Calculated properties

When W3VSi2C6 (space group P3m1, no. 156) (pressure: 2.5 GPa) is calculated with r2SCAN+SOC, the DOS within ~0.4 eV of EF is 0.457 states/eV per atom.

When Cu2CdSiSe2Te2 (space group C2, no. 5) is calculated with r2SCAN+D3(BJ), the theoretical direct band gap is 0.694 eV.

We ran r2SCAN+SOC on TeO2 (space group C2) (+3% biaxial strain in the (100) plane) and found that its cell volume per atom is 16.4 Å³ per atom. When unstrained TeO2 (P41212) is measured, the volume is 14.66 Å³/atom (diffraction).

We ran GGA-PBEsol on La3HfSc2Ga6 (space group Cmmm, no. 65) (remark: doubtful: it relaxed to a cell whose proportions differ from the given one's by over 8%) and found that its cell volume per atom is 21.5 Å³ per atom.

When In3Te (space group R-3m) is calculated with GGA-PBEsol, the cell volume per atom is 28.4 Å³ per atom.

We ran HSE on Rb2ZnCl2Br2 (space group I4/mmm, no. 139) and found that its heat of formation is -1.64 eV/atom.

When defect chalcopyrite CdAl2Te4 is calculated with r²SCAN, the cell volume per atom is 33.1 Å³ per atom.

When Al6P5As (space group P-4m2, no. 115) (+0.8% uniaxial deformation along [001]) is calculated with r²SCAN (remark: without LO-TO splitting), the highest phonon wavenumber at q = 0 (without LO–TO splitting) is 486 1/cm.

When Nb4InZnC2 (space group P-6m2, no. 187) is calculated with MACE-MPA-0 (machine-learned potential), the Hill-averaged shear modulus GH is 76.27 GPa, the E_Hill is 196.3 GPa, the second-order elastic constant C11 is 257.6 GPa, the second-order elastic constant C12 is 108.4 GPa, the second-order elastic constant C13 is 104.9 GPa and the second-order elastic constant C33 is 234.8 GPa.

We ran r²SCAN on Y3Ni2CuAl3 (space group P-62m, no. 189) and found that its DOS within ~0.2 eV of EF is 0.640 states/eV per atom.

When alpha-SnS (space group Pnma, no. 62) (pressure: 2 GPa) is calculated with r2SCAN+rVV10, the cell volume per atom is 23.3 Å³ per atom. In the lab, SnS (Pnma) at ambient pressure shows a volume of 24.54 Å³/atom (diffraction).

When BiInSb2S6 (space group Cm) is calculated with HSE06+D3(BJ), the cell volume per atom is 23.3 Å³ per atom.

We ran HSE on K2ThSb2 (space group P-3m1) and found that its lowest optical phonon frequency at Γ (imaginary shown as negative) is 79.15 1/cm.

We ran HSE on TiBiS2 (space group P-6m2) (+1.8% shear strain between [11-20] and [0001]) and found that its DOS within ~0.2 eV of EF is 0.149 states/eV per atom, its spin polarisation near the Fermi level is 9.49 %, its max. atomic spin moment ms is 0.701 Bohr magnetons, its ΔE vs. the undeformed cell is 0.188 meV atom⁻¹ and its shearing stress (τ) is 0.155 GPa.

When Zr3O (space group R-3c) is calculated with rSCAN, the heat of formation is -1.56 eV/atom.

We ran GGA-PBEsol on Cs4Au2SbAs (space group Amm2) and found that its lowest optical phonon frequency at Γ (imaginary shown as negative) is 29.55 1/cm.

When PbSnO3 (space group Cmcm, no. 63) is calculated with HSE, the theoretical direct band gap is 3.388 eV. Experimentally, PbSnO3 (Fd-3m) has a band gap of 2.8 eV (powder, UV-vis diffuse reflectance).

We ran LDA on rhombohedral graphite (C) (ε_biax = -2.4% in the (0001) plane) and found that its cell volume per atom is 8.2 Å³ per atom. Experiment gives unstrained C (R-3m) a volume of 8.74 Å³/atom (diffraction).

When Cd2MgHg2ZnS6 (space group Cm) (-1% biaxial strain in the (001) plane) is calculated with GGA-PBEsol (remark: without LO-TO splitting), the highest phonon wavenumber at q = 0 (without LO–TO splitting) is 359 1/cm.

When RbH2I (space group Pmmn) (on the lattice of CsH2I) is calculated with r²SCAN (remark: without LO-TO splitting), the highest phonon wavenumber at q = 0 (without LO–TO splitting) is 4343 1/cm.

We ran r²SCAN on ZrPdGe2 (space group P4/nmm, no. 129) (remark: doubtful) and found that its DOS within ~0.2 eV of EF is 0.542 states/eV per atom.

We ran r²SCAN on LaYInAl (space group Imm2) and found that its DOS within ~0.4 eV of EF is 0.478 states/eV per atom.

We ran MACE-MPA-0 (machine-learned potential) on Ga4BAs5 (space group R3m, no. 160) and found that its heat of formation is -0.15 eV/atom.

When TaRu5Al4 (space group P4/mmm, no. 123) is calculated with revTPSS, the DOS within ~0.2 eV of EF is 0.594 states/eV per atom.

We ran HSEsol on Sr2RuGa (space group R3m) and found that its theoretical band gap Eg is 0.00 eV.

We ran MS1 on KZn2BO3Br2 (space group R32) and found that its cell volume per atom is 23.0 Å³ per atom.

We ran PET-OMAD-S (machine-learned potential) on LaGe5 (space group Immm, no. 71) and found that its cell volume per atom is 20.3 Å³ per atom.

We ran GGA-PBEsol on LiCdAs (space group P63mc) and found that its lowest optical phonon frequency at Γ (imaginary shown as negative) is 52.93 1/cm.

We ran GGA-PBEsol on ScW5 (space group Cmmm, no. 65) and found that its aggregate compressional wave velocity VP is 4.830 km s⁻¹, its transverse acoustic velocity vT in polycrystalline form is 2.486 km s⁻¹ and its elastic Debye temperature θD is 328.3 K.

We ran vdW-DF2 on NaAlS2 (space group R-3m, no. 166) (in the AgAlS2 lattice) and found that its theoretical direct band gap is 1.523 eV.

We ran HSEsol on GeSi3C3Sn (space group Cm, no. 8) and found that its hole effective mass (harmonic mean over directions) is 0.320 m_e.

When AlSCl (space group P3m1, no. 156) is calculated with HSE06+D3, the a is 3.623 Å, the c-axis length is 6.323 Å, the ρ is 2.183 g cm⁻³ and the avg. NN distance rNN is 2.150 Å. As measured, AlSCl (orthorhombic) has a density of 1.87 g/cm³.